Task: estimate the rMS-RPBEl result for As2 Mg1 O6 (No. 12).
Answer: calculated smallest direct gap 2.795 eV

Task: estimate the r2SCAN result for alpha-lithium magnesium nitride (No. 216).
Answer: calculated smallest direct gap 3.167 eV
Measurements on LiMgN (alloy, Fm-3m) find a band gap of 3.3 eV.

Q: What does HISS give for Hf1 In2 N4 Zn1 (No. 6)?
A: The calculated smallest direct gap is 2.375 eV and the hole mass (harmonic mean over directions) is 0.556 m_e.

Q: What does PBEsol give for Rb2TaSCl5 (I4mm)?
A: The calculated smallest direct gap is 2.163 eV.

Q: What does HSE06 give for Hg2 Pb1 Se4 Zn1 (No. 6)?
A: The calculated smallest direct gap is 1.508 eV.

Task: estimate the GW (G0W0@r2SCAN) result for Ga2In2TeS3Se2 (P1).
Answer: calculated smallest direct gap 2.376 eV

Q: What does DD-RSH-CAM give for Be1 Cd1 Ge1 O1 S3 (No. 1) ((010) plane strained biaxially by +2%)?
A: The calculated smallest direct gap is 3.657 eV.

Q: What does PBEsol+D3(BJ) give for Cs1 F8 P2 Rb1 (No. 5) (cell parameters taken from CsRbAs₂F₈)?
A: The calculated smallest direct gap is 4.687 eV.

Q: What does HSE06 give for Sr2AlVO6 (Fm-3m) (on the lattice of Sr2AlTaO6)?
A: The calculated smallest direct gap is 2.596 eV.

Q: What does LC-ωPBE give for zinc-blende SiGe (F-43m) (+1.2% biaxial strain in the (111) plane)?
A: The calculated smallest direct gap is 7.582 eV, the energy relative to the unstrained cell is 4.618 meV/atom and the mean in-plane stress, positive in tension is 2.937 GPa.

Q: What does r2SCAN+D3(BJ) give for LiNb₃O₈ (lithium triniobate) (No. 15)?
A: The calculated smallest direct gap is 3.485 eV.
As measured, LiNb3O8 (P21/c) has a band gap of 3.89 eV (powder, optical absorption edge).

Q: What does MS2 give for Si3 Sn1 (No. 156) (uniaxial [0001] strain of -2%)?
A: The calculated smallest direct gap is 0.478 eV.